MoAlB MAB phase, neutral aluminum-on-boron antisite defect, 30-atom simulation cell, with respect to the elemental phases by PBE (remark: doubtful: it includes the strain energy of another functional's geometry) => defect formation energy 2.93 eV
MgScGaO4 (R3m), (11-20) surface, 6.6 Å film by PBEsol => electron affinity 2.68 eV
B2 NiAl (Pm-3m), (110) surface, 8.1 Å film by EAM (force field) => surface energy 1.10 J/m²
InAlO3 (Cm) by HSE06 => calculated band gap 3.66 eV
InAlAsBi(11-20) slab (R3m), thickness t = 6.7 Å by RPBE => ionization potential 4.43 eV
Mg2Zn4S3Te3 (Cm), (010) surface, 6.2 Å film by PBEsol+D3(BJ) => electron affinity 3.48 eV
ordered Zn0.5Cd0.5S (P-4m2) by PET-OMat-S (machine-learned potential) => elastic Debye temperature 278.8 K
Sn2Si2SSe7 (P1) by GW (G0W0 from PBE) => calculated band gap 2.74 eV
ordered Ge1.5Si1.5N4 (R3), aluminum at the silicon position, 1/6 substitution by LDA (remark: doubtful: it includes the strain energy of another functional's geometry) => substitution energy 0.91 eV
TaVC2 (Pmm2) by PBE => density of states within about 0.4 eV of the Fermi level 0.702 states/eV per atom, spin polarisation near the Fermi level 0.81 %, largest spin moment on one atom 0.683 μB
CdZnO2 (R3m), (11-20) surface, 3.4 Å film by PBE+D3(BJ) => calculated smallest direct gap 1.835 eV
ordered In0.5Ga0.5As (P1) by PBE+D3(BJ) => calculated gap between filled and empty levels 0.065 eV
GeSiN2O(001) slab (P21), thickness t = 9.6 Å by r²SCAN+D3(BJ)-ATM => electron affinity 3.51 eV
K2PtCl4 (potassium tetrachloroplatinate) (P4/mmm), neutral potassium vacancy defect, calculated in a cell of 28 atoms by r2SCAN => mean outward shift of the defect site's first shell of neighbours 0.059 Å, largest shift of a host atom 0.152 Å
WMoS2Se2 (P-6m2), neutral molybdenum vacancy defect, 24-atom simulation cell, with respect to the elemental phases by PET-OMat-S (machine-learned potential) (remark: doubtful: it includes the strain energy of another functional's geometry) => defect formation energy 6.13 eV
HfB2 (hafnium diboride) (Cmmm) by PBEsol => volume 9.8 Å³ per atom [expt.: HfB2 (P6/mmm): volume = 9.90 Å³/atom (diffraction)]